First-principles data

DFT-PBEsol predicts that HgMg2SSe2 in I-4m2, no. 119 has a C13 of 46.02 GPa, a C33 of 55.58 GPa, a C44 of 22.80 GPa, a polycrystalline Poisson's ratio ν (Hill average) of 0.366, a polycrystalline P-wave velocity of 3.905 km s⁻¹ and a polycrystalline shear wave velocity of 1.796 km s⁻¹. DFT-PBEsol gives AgTi2 in I4/mmm, no. 139 (at the lattice parameters of Ti2Cd) an average nearest-neighbor distance of 2.812 Å and a ⟨d_NN⟩ (Ag site, 12-fold coordination) of 2.984 Å. MACE-MPA-0 (machine-learned potential) gives dibarium nitride in R-3m, no. 166 (biaxially strained by +1.2% in the (0001) plane) an atomic volume of 36.5 Å³ per atom. Measurements on unstrained Ba2N (R-3m) find a volume of 35.03 Å³/atom (293 K, diffraction). DFT-PBEsol predicts that zinc germanium nitride in R-3m, no. 166 (remark: doubtful) has an average high-frequency dielectric constant of 8.642, a κ_l,avg (300 K) of 5.946 W/m·K, a κ_L perpendicular to c at room temperature of 7.041 W/m·K, a c-axis κ_lat at room temperature of 3.755 W/m·K, an average κ_L at room temperature (isotopically pure) of 6.035 W/m·K and a mean long-wavelength refractive index of 2.940. Experiment gives ZnGeN2 (alloy, P63mc) a refractive index of 2.35 (film, at 632.8 nm, rutile prism coupling).